First-principles data

With r2SCAN+rVV10, we obtain for RbF3 (rubidium fluoride) (R-3m) a compression modulus of 30 GPa.
With r2SCAN, we obtain for lanthanum aluminum germanide (P-6m2) an atomic volume of 24 A^3/atom. Experiment gives LaAlGe (I41md) a volume of 23.23 Å³/atom (diffraction).
With r2SCAN, we obtain for dicalcium stannide (P63/mmc) an atomic volume of 30 A^3/atom.
With HSE06, we obtain for BaSi3P2Se4 (C2) a computed bandgap energy of 2.5 eV.
With r2SCAN+U, we obtain for barium monoferrite (Pmna) a volumetric mass density of 4.80 g cm⁻³. Experimentally, BaFe2O4 (hexagonal, P63/mmc) has a density of 4.78 g/cm³ (298 K, X-ray).
Calculations on Cu2NiO3 (C2/c) with r2SCAN yield an atomic volume of 10 A^3/atom.
Calculations on the Hf-Ir compound Hf4Ir3 (I-43d) with PBE yield an enthalpy of formation of -0.6 eV per atom.
With PBE, we obtain for L12 Fe3Pt (Pm-3m) a magnetic moment per atom of 2.1 μ_B/atom. In the lab, it shows a saturation moment per atom of 2.15 μB.